{"compound": "Ba3HfO5", "space_group": "No. 140", "method": "SevenNet-0 (machine-learned potential)", "remark": "without LO-TO splitting", "highest zone-center phonon [cm⁻¹]": 742}
{"compound": "NbIr3", "space_group": "Pm-3m", "method": "r2SCAN+rVV10", "elastic constant C44 [GPa]": 265.3, "Poisson's ratio (Hill average)": 0.236, "longitudinal speed of sound in a polycrystal [km/s]": 5.862, "transverse speed of sound in a polycrystal [km/s]": 3.445, "elastic Debye temperature [K]": 462.0}
{"compound": "SnSSe", "system": "sheet, +0.75% uniaxial strain in its plane, at right angles to a shortest lattice vector", "method": "GGA-PBE", "remark": "doubtful", "ionization energy [eV]": 6.41}
{"compound": "bismuth ferrite (BiFeO3)", "space_group": "No. 160", "method": "r²SCAN", "largest spin moment on one atom [μB]": 3.857, "experimental value": "BiFeO3 (perovskite, R3c): ordered moment = 3.7 μB (for Fe, neutron diffraction)"}
{"compound": "hexagonal hafnium diboride", "system": "at 8 GPa", "method": "PET-OMAD-S (machine-learned potential)", "lowest optical phonon at the zone centre (negative if imaginary) [cm⁻¹]": 438.7}
{"compound": "BaFe2HfO6", "space_group": "No. 146", "system": "+2% biaxial strain in the (10-10) plane, other dimensions held", "method": "GGA-PBE", "remark": "doubtful", "hole mass (harmonic mean over directions) [m_e]": 1.685}
{"compound": "LuCu2Li", "space_group": "Fm-3m", "method": "PET-OMAD-S (machine-learned potential)", "shear modulus (Hill average) [GPa]": 5.81, "Young's modulus (Hill average) [GPa]": 16.94, "elastic constant C11 [GPa]": 73.72, "elastic constant C12 [GPa]": 64.84, "elastic constant C44 [GPa]": 6.95, "Poisson's ratio (Hill average)": 0.458}
{"compound": "Se4SnZr", "system": "isolated sheet, +1% biaxial strain in its plane", "method": "GGA-PBEsol", "theoretical band gap [eV]": 0.00}
{"compound": "GeO7Sc2Si", "space_group": "No. 8", "method": "SevenNet-0 (machine-learned potential)", "lowest optical phonon at the zone centre (negative if imaginary) [cm⁻¹]": 91.30}
{"compound": "TiSiC2", "space_group": "P63mc", "method": "SevenNet-l3i5+D3(BJ) (machine-learned potential)", "elastic constant C44 [GPa]": 31.29, "Poisson's ratio (Hill average)": 0.353, "longitudinal speed of sound in a polycrystal [km/s]": 8.175, "transverse speed of sound in a polycrystal [km/s]": 3.895, "elastic Debye temperature [K]": 574.8}
{"compound": "Li2MoO6Ti", "space_group": "No. 146", "system": "on the lattice of Li2ZrMoO6", "method": "HSE06", "theoretical band gap [eV]": 4.49}
{"compound": "CaCuO2", "space_group": "No. 123", "system": "+2.4% biaxial strain in the (001) plane", "method": "LDA", "lattice constant a [Å]": 3.877, "lattice constant c [Å]": 3.070, "density [g/cm³]": 4.882, "mean distance to the nearest neighbour [Å]": 2.072, "shortest distance from Ca to its first shell of neighbours [Å]": 2.472, "longest distance from Ca to its first shell of neighbours [Å]": 2.472, "experimental value": "unstrained CaCuO2 (P4/mmm): a = 3.853, c = 3.177 Å (powder)"}
{"compound": "molybdenum disulfide (MoS2)", "system": "isolated sheet, +1.5% uniaxial strain in its plane, at right angles to a shortest lattice vector", "method": "HSE06", "ionization energy [eV]": 6.39}
{"compound": "Ti3AlC2", "space_group": "P63/mmc", "method": "MACE-MPA-0 (machine-learned potential)", "shear modulus (Hill average) [GPa]": 103.9, "Young's modulus (Hill average) [GPa]": 250.0, "elastic constant C11 [GPa]": 343.7, "elastic constant C12 [GPa]": 101.1, "elastic constant C13 [GPa]": 57.52, "elastic constant C33 [GPa]": 201.4, "experimental value": "shear modulus = 124 GPa, Young's modulus = 297 GPa"}
{"compound": "h-MgO", "space_group": "P63/mmc", "system": "-2.4% biaxial strain in the (11-20) plane, other dimensions held", "method": "rigid-ion Morse (force field)", "remark": "without LO-TO splitting", "highest zone-center phonon [cm⁻¹]": 669, "experimental value": "unstrained MgO (rocksalt, Fm-3m): highest zone-centre phonon = 396 cm⁻¹ (single crystal, 300 K, infrared spectroscopic ellipsometry)"}
{"compound": "TiSiO4", "space_group": "Cmmm", "system": "+0.8% uniaxial strain along [100]", "method": "GGA-PBE", "volume [Å³ per atom]": 9.4}
{"compound": "AlB2Cr2 MAB phase", "system": "+0.5% biaxial strain in the (100) plane", "method": "GGA-PBEsol", "density of states within about 0.2 eV of the Fermi level [states/eV per atom]": 0.484, "energy relative to the unstrained cell [meV/atom]": 0.732, "mean in-plane stress, positive in tension [GPa]": 2.593}
{"compound": "zinc oxide (ZnO)", "space_group": "No. 123", "system": "+2.4% biaxial strain in the (001) plane, other dimensions held", "method": "LDA", "remark": "doubtful", "mean in-plane stress, positive in tension [GPa]": 12.74}
{"compound": "BST50 (BaSrTi2O6)", "space_group": "No. 123", "method": "PBE0", "theoretical band gap [eV]": 3.90, "experimental value": "Ba0.5Sr0.5TiO3 (alloy, Pm-3m): optical gap = 3.05 eV (film, spin-coated at 5500 rpm on Si, annealed at 850 C, Tauc plot from reflectance)"}
{"compound": "manganese diselenide (MnSe2)", "space_group": "No. 62", "method": "GGA-PBEsol", "density of states within about 0.4 eV of the Fermi level [states/eV per atom]": 0.547, "largest spin moment on one atom [μB]": 2.432, "experimental value": "MnSe2 (cubic, Pa-3): ordered moment = 5 μB (for Mn, 4.2 K)"}
{"compound": "N4Si2Zr", "space_group": "No. 6", "method": "GGA-PBE", "lattice constant a [Å]": 7.857, "lattice constant b [Å]": 3.087, "lattice constant c [Å]": 7.864, "density [g/cm³]": 3.881, "mean distance to the nearest neighbour [Å]": 1.801, "β of the conventional cell [°]": 114.1}
{"compound": "CGe2PbSi2", "space_group": "No. 44", "system": "on the lattice of SnSi2CGe2", "method": "GGA-PBEsol", "density of states within about 0.2 eV of the Fermi level [states/eV per atom]": 0.282}
{"compound": "AgCo2Ir", "space_group": "No. 123", "system": "on the lattice of TaCo2Ag", "method": "GGA-PBE", "mean distance to the nearest neighbour [Å]": 2.626, "mean distance from the Ir site to its 12 nearest neighbours [Å]": 2.698}
{"compound": "C5NbTa2Ti2", "space_group": "No. 160", "method": "GGA-PBEsol", "density of states within about 0.2 eV of the Fermi level [states/eV per atom]": 0.303}